Simulation summary

Calculations on an O(i)^0 center in Ge5SiN8 (#6) (28 atoms per supercell, pure elements as reference) with SevenNet-l3i5 (machine-learned potential) yield a defect formation energy of 1.13 eV.
In experiments on Pt (Fm-3m), the mean surface energy is 2.49 J/m² (by extrapolating the liquid's surface tension to 0 K). With r2SCAN+SOC, we obtain for a (001)-oriented surface of Pt (#225) (5.9-Å-thick slab) a surface energy γ of 2.09 J m⁻².